Simulation summary

crystal; symmetry; case; method; remark; result; observed
InGaPSb; P3m1, No. 156; -; GGA-PBEsol; -; "a-axis length 4.199 Å; lattice constant c 7.067 Å; calculated density 5.191 g/cm3; average nearest-neighbor distance ⟨d_NN⟩ 2.550 Å; closest atom–atom distance 2.503 Å"; -
Cu₂SiS₃; Cmc2₁, No. 36; -; HSE06 hybrid DFT; -; "a-axis length 11.01 Å; lattice parameter b 6.424 Å; lattice constant c 6.059 Å"; a = 3.684, c = 6.004 Å (high-temperature form, 298 K, on the paper's own axes)
NpP; Fm-3m; Nb substituting for Np, 1 in 16; GGA-PBEsol; -; "a-axis length 5.480 Å; average distance from the impurity site to the 6 nearest atoms 2.643 Å; relative change in volume per atom -2.220 %"; -
ZrTa5Mo6; C2/m; -; r2SCAN meta-GGA; -; "a-axis length 7.925 Å; lattice parameter b 13.71 Å; lattice constant c 4.570 Å"; -
β-CdC₂O₄; -; -; HSE06 hybrid DFT; -; "a-axis length 5.926 Å; lattice parameter b 5.401 Å; lattice constant c 6.493 Å"; -
CaPdGa2Ge; I4mm; -; r2SCAN meta-GGA; -; "a-axis length 4.110 Å; lattice constant c 11.31 Å"; -
CsLi2H3O3; P21/m; -; r2SCAN meta-GGA; -; "a-axis length 6.309 Å; lattice parameter b 5.294 Å; lattice constant c 6.353 Å"; a = 6.519, b = 5.271, c = 6.401 Å (on the paper's own axes)
Cr₃Si; Pm3̄n, No. 223; Sn_Cr, 1 in every 24 substituted; r2SCAN meta-GGA; -; "a-axis length 4.524 Å; average distance from the impurity site to the 14 nearest atoms 2.695 Å; relative change in volume per atom 2.990 %"; -
CsCeS₂; R3̄m, No. 166; As_S, 1 in every 14 substituted; GGA-PBEsol; -; "a-axis length 4.195 Å; lattice constant c 23.87 Å; average distance from the impurity site to the 3 nearest atoms 2.863 Å; relative change in volume per atom 0.986 %"; -
InGa₃P₃Sb; Pm, No. 6; -; r2SCAN meta-GGA; -; "a-axis length 7.031 Å; lattice parameter b 4.056 Å; lattice constant c 7.049 Å"; -
Ba2HfFeO6; Fm-3m; -; GGA-PBEsol; -; a-axis length 7.963 Å; -
GdNiGa4; P21/m; Zr substituting for Gd, 1 in 4; GGA-PBEsol; -; "a-axis length 4.024 Å; lattice parameter b 6.462 Å; lattice constant c 7.801 Å; average distance from the impurity site to the 17 nearest atoms 3.151 Å; relative change in volume per atom -1.765 %"; -
TaMoS₂Se₂; P2/m, No. 10; -; r2SCAN+D3(BJ); -; "a-axis length 5.759 Å; lattice parameter b 3.322 Å; lattice constant c 12.55 Å; calculated density 6.902 g/cm3; average nearest-neighbor distance ⟨d_NN⟩ 2.464 Å; β (conventional cell) 90.26 °"; -
Mg5PdIn; P4/mmm; Hg substituting for In, 1 in 4; r2SCAN meta-GGA; -; "a-axis length 4.573 Å; lattice constant c 7.007 Å; average distance from the impurity site to the 12 nearest atoms 3.095 Å; relative change in volume per atom -0.847 %"; -
Cd₅SSeTe₃; Cm, No. 8; -; r2SCAN meta-GGA; -; "a-axis length 7.764 Å; lattice parameter b 4.483 Å; lattice constant c 18.50 Å"; -
ordered HfSe₁.₄Te₀.₆; P3m1, No. 156; Nb_Hf (site 5 of 5), 1 in every 15 substituted; rVV10; -; "a-axis length 3.825 Å; lattice constant c 32.05 Å; average distance from the impurity site to the 6 nearest atoms 2.770 Å; relative change in volume per atom -0.994 %"; -
TiSiC₂; P3m1, No. 156; -; r2SCAN meta-GGA; -; "a-axis length 3.237 Å; lattice constant c 5.143 Å; calculated density 3.557 g/cm3; average nearest-neighbor distance ⟨d_NN⟩ 1.916 Å; closest atom–atom distance 1.876 Å"; -
NaSnBr₃; Cmc2₁, No. 36; -; r2SCAN+rVV10; -; "a-axis length 4.258 Å; lattice parameter b 20.44 Å; lattice constant c 7.258 Å; calculated density 4.011 g/cm3; average nearest-neighbor distance ⟨d_NN⟩ 2.852 Å; mean layer spacing 10.22 Å"; -
In₅GaP₄As₂; P4̄m2, No. 115; Ge_P (next to 4 In), 1 in every 8 substituted; r2SCAN meta-GGA; -; "a-axis length 4.148 Å; lattice constant c 18.06 Å; average distance from the impurity site to the 4 nearest atoms 2.610 Å; relative change in volume per atom 0.983 %"; -
stannite Cu₂ZnSiTe₄; -; Se_Si, 1 in every 4 substituted; r2SCAN meta-GGA; -; "a-axis length 6.005 Å; lattice constant c 11.99 Å; average distance from the impurity site to the 4 nearest atoms 2.810 Å; relative change in volume per atom 1.672 %"; -
HfZrBiSb; P3̄m1, No. 164; Ge_Sb (next to 6 Zr), 1 in every 8 substituted; r2SCAN meta-GGA; -; "a-axis length 4.137 Å; lattice constant c 13.59 Å; average distance from the impurity site to the 6 nearest atoms 2.658 Å; relative change in volume per atom -1.053 %"; -
Hg; P6₃/mmc, No. 194; -; GGA-PBEsol; -; "a-axis length 3.185 Å; lattice constant c 10.68 Å; calculated density 14.20 g/cm3; average nearest-neighbor distance ⟨d_NN⟩ 3.185 Å; closest atom–atom distance 3.185 Å"; Hg (solid, R-3m): density = 14.193 g/cm³ (solid at melting point)
UIrGa₅; P4/mmm, No. 123; Al_Ga (12-fold site), 1 in every 20 substituted; r2SCAN meta-GGA; -; "a-axis length 4.313 Å; lattice constant c 6.669 Å; average distance from the impurity site to the 12 nearest atoms 2.961 Å; relative change in volume per atom -0.012 %"; -
UIrSn; P-62m; Fe substituting for Ir (next to 6 Sn and 3 U), 16.7% Fe; GGA-PBEsol; -; "a-axis length 7.226 Å; lattice constant c 3.990 Å; average distance from the impurity site to the 9 nearest atoms 2.752 Å; relative change in volume per atom -1.738 %"; -
HfTiS2Se2; Pm; -; r2SCAN+D3(BJ); -; "a-axis length 5.988 Å; lattice parameter b 3.584 Å; lattice constant c 6.204 Å; calculated density 5.592 g/cm3; average nearest-neighbor distance ⟨d_NN⟩ 2.494 Å; β (conventional cell) 90.72 °"; -
LaRuNAs; P4/nmm, No. 129; -; r2SCAN meta-GGA; -; "a-axis length 4.080 Å; lattice constant c 8.315 Å; calculated density 7.892 g/cm3; average nearest-neighbor distance ⟨d_NN⟩ 2.130 Å; closest atom–atom distance 1.881 Å"; -
Pt3Ni3Ge4; Amm2; -; r2SCAN meta-GGA; -; "a-axis length 7.328 Å; lattice parameter b 3.361 Å; lattice constant c 11.76 Å"; -
V₂Mn₃Ru₃; R3m, No. 160; -; r2SCAN meta-GGA; doubtful; "a-axis length 4.241 Å; lattice constant c 20.77 Å"; -
pyrochlore Y₂Ir₂O₇; -; S_O (next to 2 Ir), 1 in every 28 substituted; r2SCAN meta-GGA; -; "a-axis length 10.24 Å; average distance from the impurity site to the 2 nearest atoms 2.157 Å; relative change in volume per atom 2.558 %"; -
Ca₂PbBr₆; -; Cl_Br (next to 1 Ca and 2 Pb) in a sheet, 1 in every 18 substituted; HSE06 hybrid DFT; -; "a-axis length 4.333 Å; lattice parameter b 22.65 Å; z_max − z_min of the atomic positions 3.247 Å; average distance from the impurity site to the 3 nearest atoms 2.862 Å; relative change in area per atom -0.285 %"; -
Ba₂Cu₂Cd₂S₅; C2/m, No. 12; -; r2SCAN meta-GGA; -; "a-axis length 14.72 Å; lattice parameter b 4.102 Å; lattice constant c 9.206 Å"; -
FeBi2O6; P42/mnm; Si substituting for Bi, 1 in 8; r2SCAN meta-GGA; -; "a-axis length 4.860 Å; lattice constant c 9.625 Å; average distance from the impurity site to the 6 nearest atoms 1.923 Å; relative change in volume per atom -3.146 %"; -